DFT results

Ca3RuO (Pm-3m) by r2SCAN => highest magnetic moment on any atom 1.12 μB, magnetization 0.04 T, modulus of the electron spin polarization P(EF) 7 %, E(lowest non-FM order) − E(FM) 53 meV per magnetic atom
La4RuGaTe2 (R-3m), (01-15) surface by r2SCAN => γ_surf 0.5 J m-2
orthorhombic O₃Sr₂Zn (Immm) by HSE06 => calculated minimum direct energy gap 2.48 eV, calculated band gap in the presence of spin-orbit coupling 2.41 eV
CrNb4S4 (I4/m) by r2SCAN => elastic shear modulus 40 GPa, modulus of elasticity in tension 109 GPa
cubic Ca₃GaO (Pm3̄m) by PBEsol (remark: the magnetic order is undecided) => highest magnetic moment on any atom 0.12 μB, magnetization 0.04 T, modulus of the electron spin polarization P(EF) 0.00 %, E(lowest non-FM order) − E(FM) 2 meV per magnetic atom
K2CdTe2 (Ibam), neutral Te vacancy, Te-rich by r2SCAN+rVV10 => formation energy E_f 2.6 eV
trigonal CsHf₃ScSe₈ (P3̄m1), (0001) facet by r2SCAN+rVV10 => γ_surf 0.2 J m-2
ZrFe4P12 (Im-3) by r2SCAN => bulk modulus B 171 GPa
trigonal CsSb₂Sc₆Te₇ (P3̄1m) by r2SCAN+rVV10 => elastic shear modulus 11 GPa, modulus of elasticity in tension 28 GPa
monoclinic Ba₄CuMnRh₄ (P2/m), (0 0 1) facet by r2SCAN+rVV10 => WF 2.4 eV
monoclinic Al₃₅AsBeC₂₆ (Cm) by r2SCAN => formation energy -0.2 eV per atom
cubic La₄Sb₃ (I4̄3d) by r2SCAN+rVV10 => mean atomic volume 32 A^3/atom; vs measured: volume = 31.89 Å³/atom (diffraction)
rhombohedral DyKTe₂ (R3̄m) by HSE06 (remark: 4f levels left out) => calculated minimum direct energy gap 2.97 eV, calculated band gap in the presence of spin-orbit coupling 1.60 eV
Ba4SiTe2 (I-42d) by r2SCAN+rVV10 => calculated density 5.04 g/cm^3, energy relative to the most stable decomposition products 14 meV per atom, atomisation energy per atom 4.06 eV per atom
monoclinic BiP₉ (P2₁/m), (0 1 1) facet by r2SCAN => γ_surf 0.1 J m-2
tetragonal F₆Mg₂Ru (P4₂/mnm) by r2SCAN => mean atomic volume 11 A^3/atom